BaGd₂NiO₅ in Immm, no. 71 by r2SCAN+U -> number of electrons in occupied 3d states per Ni atom 8.2, nickel 3d band centre (filled states only, valence band top at zero) -2.91 eV, number of electrons in occupied 2p states per O atom 5.0, oxygen 2p band centre (filled states only, valence band top at zero) -2.38 eV
low-temperature clinopyroxene LiO₆Si₂V by r2SCAN+U -> V/N 10.3 Å^3/atom [experiment: volume = 10.24 Å³/atom (113 K, diffraction)]